DFT results

PBE gives the (112̄0) face of CoFe (space group P6̄m2) (5.0 Å thick film) a work function of 4.2 eV.
r2SCAN gives the (112̄0) face of TiAl (space group P6̄m2) (5.8 Å thick film) a work function of 3.5 eV.
PBEsol gives the (010) face of NbWGe₂Si₂ (space group Amm2) (4.7 Å thick film) a work function of 4.5 eV.
PBEsol predicts that the (112̄0) face of AuGaAl (space group R3̄m) (4.3 Å thick film) has a work function of 4.5 eV.
PBE gives the (010) face of ordered Ta₀.₅Nb₀.₅Sb (space group Imm2) (5.6 Å thick film) a work function of 4.2 eV.
r2SCAN predicts that the (101̄0) face of LaPtIn (space group P6̄2m) (13.2 Å thick film) has a work function of 2.9 eV.
optB88-vdW predicts that the (112̄0) face of L11 NiCu (3.7 Å thick film) has a work function of 4.3 eV.
PBEsol predicts that the (001) face of CoCu (space group P2/m) (6.1 Å thick film) has a work function of 5.0 eV.
LDA gives the (001) face of MnP-type PdSi (space group Pnma) (12.2 Å thick film) a work function of 4.7 eV.
Experiment gives TaC (Fm-3m) a work function of 3.7 eV (approximate, in vacuum). r2SCAN+SOC predicts that the (110) surface of TaC (space group F-43m) (8.5 Å film) has a work function of 4.1 eV.
PBEsol gives the (100) face of Au₂InSn (space group Pmn2₁) (6.1 Å thick film) a work function of 4.4 eV.
LDA predicts that the (100) face of YCuCoP₂ (space group I4̄m2) (5.8 Å thick film) has a work function of 4.5 eV.
PBEsol predicts that the (100) surface of FeB-type TiSi (space group Pnma) (12.9 Å film) has a work function of 3.0 eV.
Experiment gives In (I4/mmm) a work function of 4.12 eV. PBEsol+D3(BJ)+SOC predicts that the (101) face of body-centered tetragonal In (12.9 Å thick film) has a work function of 3.8 eV.
SCAN predicts that the (010) face of WMoGeSi₃ (space group Amm2) (6.8 Å thick film) has a work function of 4.4 eV.
When Te (P3121) is measured, the work function is 4.73 eV (approximate, photoelectric threshold). PBE gives the (101̄1) face of trigonal Te (space group P3₁21) (8.4 Å thick film) a work function of 5.2 eV.
Experiment gives Li (phase not stated) a work function of 2.9 eV (relatively uncertain value, field emission). r2SCAN predicts that the (110) surface of Li (space group Fm-3m) (6.1 Å film) has a work function of 3.0 eV.
PBEsol gives a (001) surface slab of TiSi₂ (ca. 8 Å thick) a work function of 3.8 eV.
PBE predicts that the (101̄0) face of PdCo₂ (space group P3̄m1) (9.1 Å thick film) has a work function of 4.7 eV.
PBE predicts that the (010) surface of PdNiSi2 (space group Pmc21) (17.5 Å film) has a work function of 4.3 eV.
PBE gives the (001) face of PdAs₂ (space group Pa3̄) (8.9 Å thick film) a work function of 4.7 eV.
r2SCAN gives the (100) face of D0a NbNi₃ (8.4 Å thick film) a work function of 4.8 eV.
PBEsol gives the (010) face of MnFeP₂ (space group Pmn2₁) (5.2 Å thick film) a work function of 4.9 eV.
PBEsol predicts that the (110) face of L10 PtFe (space group P4/mmm) (3.8 Å thick film) has a work function of 5.1 eV.